DFT results

compound  symmetry  system  theory  remark  average volume per atom [Å3/atom]  experiment
CaPdO₃  R3̄  -  DFT (PBEsol)  -  12.4  -
SrZn₂SnSi  I4mm  -  DFT (PBEsol)  -  21.2  -
CrAu₄  C2/m  (001) in-plane biaxial strain of +3%  DFT (PBEsol)  -  16.8  -
Rh2In3  P-3m1  -  HSE06 hybrid DFT  -  19.1  -
CuAu-ordered CuAlSe₂  -  -0.8% strain applied along the [110] axis  rVV10  -  21.9  unstrained CuAlSe2 (I-42d): volume 21.54 Å³/atom (diffraction)
NaCuF₂  P6₃/mmc  -  PET-MAD-S 1.6 (machine-learned potential)  -  11.5  -
Mn2FeCoAl8  I4/mmm  -  HSE06 hybrid DFT  doubtful  12.9  -
AlSb  F4̄3m  -  DFT-LDA  -  28.4  volume 28.86 Å³/atom (diffraction)
TeO3  R-3c  -1.5% biaxial strain in the (11-20) plane  MS-B86bl  -  11.8  unstrained TeO3 (R-3c): volume 11.27 Å³/atom (diffraction)
ScAgGa  P6̄m2  +1.5% strain applied along the [11̄00] axis  r2SCAN meta-GGA  -  18.5  -
ScFe  Pm-3m  -  MS0  doubtful  15.4  -
L21 MnCo₂Ge  -  (001) in-plane biaxial strain of -3%  r2SCAN meta-GGA  -  11.2  -
EuGe2-type BaSi₂  -  (101̄0) in-plane biaxial strain of +0.75%  HSE06 hybrid DFT  -  25.7  unstrained BaSi2 (P-3m1): volume 25.20 Å³/atom (diffraction)
Zr₂Ni₂AlSb  I4̄2d  -  HSE06 hybrid DFT  -  18.0  -
ThCr2Si2-type LaNi₂As₂  -  -  DFT (PBEsol)  -  16.7  -
Ga₃AsSb₂  P3̄m1  -  OFR2  -  21.6  -